Computed values

## Li4As2O7 (P-1)
DD-RSH-CAM with spin-orbit coupling results
calculated band gap: 8.89 eV

## CdTe (P6₄22)
r2SCAN+rVV10 results
volume: 30.8 Å³ per atom
lab value: CdTe (F-43m): volume 34.01 Å³/atom (diffraction)

## CaMgMnP₂ (P3m1), (0001) surface plane
r2SCAN results
surface energy: 0.85 J/m²

## KMgIrH6 (P3m1)
r2SCAN results
net magnetic moment: 0.00 μB per atom

## VZnC (P2/m)
r2SCAN results
net magnetic moment: 0.00 μB per atom

## Fe₂PdAg (Pmma)
r2SCAN results
remark: the magnetic order is undecided
net magnetic moment: 1.43 μB per atom

## CuMn₄GaSe₈ (F-43m), (100) surface plane
r2SCAN results
surface energy: 0.35 J/m²

## Hf₃P₂S₃ (P3m1)
r2SCAN+rVV10 results
density: 7.00 g/cm³
energy above competing phases: 57 meV/atom
cohesive energy: 6.08 eV/atom
states at Fermi level: 0.20 per eV per atom

## NbMn₆AlC₂ (Fm-3m)
r2SCAN results
volume: 12.4 Å³ per atom

## InTiIrO5 (Cc)
r2SCAN+U results
density: 7.85 g/cm³
energy above competing phases: 126 meV/atom

## MgNb₂RuSe₆ (C2/m)
r2SCAN results
volume: 21.7 Å³ per atom

## CuMgAlTe₃ (Cc)
r2SCAN+rVV10 results
calculated band gap: 1.77 eV